First-principles data

## InSbSeS2 (R-3m, rhombohedral)
HSE06 results
computed Eg^dir: 1.21 eV

## breathing pyrochlore CuInCr4S8, temperature: 300
HSE06 results
remark: without scattering by spins
phonon thermal conductivity in the direction of highest conductivity at 300 K from HSE06 Boltzmann transport calculations: 12.18 W/m·K
isotropic average of κl at 300 K in the absence of isotopic disorder (HSE06 Boltzmann transport calculation): 12.25 W/m·K
300 K lattice thermal conductivity (LTC) along a from the Peierls–Boltzmann equation using HSE06: 12.18 W/m·K
BTE-calculated LTC along the b axis at 300 K using HSE06: 12.18 W/m·K
lattice thermal conductivity along the c axis at 300 K (BTE, HSE06): 12.18 W/m·K

## Li3YN2 (Ia-3)
r2SCAN results
E_form: -0.94 eV per atom

## chalcopyrite lithium gallium ditelluride (I-42d, tetragonal)
a learned potential, harmonic, on a structure that the potential relaxed and DFT didn't results
lowest Γ-point optical phonon frequency from a machine-learned potential (negative if imaginary): 50 cm⁻¹
maximum phonon frequency at Γ from a machine-learned interatomic potential (no NAC): 336 cm⁻¹
lowest phonon frequency at cell-doubling wavevectors from a machine-learning potential (negative if imaginary): 32 cm⁻¹
frequency of the most unstable phonon mode with a machine-learned interatomic potential (negative, or 0 if all modes are stable): 0 cm⁻¹
maximum phonon frequency (machine-learning potential): 355 cm⁻¹
first moment of the normalised phonon DOS from a machine-learned potential: 173 cm⁻¹
experiment: highest zone-centre phonon = 340 cm⁻¹ (Raman and infrared spectra)